DFT results

formula & space group & functional & result & measured \\
\hline
B2 MgPd & - & PBE & a-axis lattice constant 3.189 angstrom; theoretical density 6.697 g/cc; average nearest-neighbor distance ⟨d_NN⟩ 2.761 angstrom & a = 3.12 Å (diffraction) \\
Cs₂AgTaS₄ & No. 70 & PBEsol & a-axis lattice constant 5.876 angstrom; lattice parameter b 14.07 angstrom; unit cell dimension c 24.40 angstrom; theoretical density 4.496 g/cc; average nearest-neighbor distance ⟨d_NN⟩ 2.627 angstrom; shortest Ta–X distance (X in the first shell) 2.289 angstrom & a = 5.976, b = 14.098, c = 24.61 Å (diffraction, on the paper's own axes) \\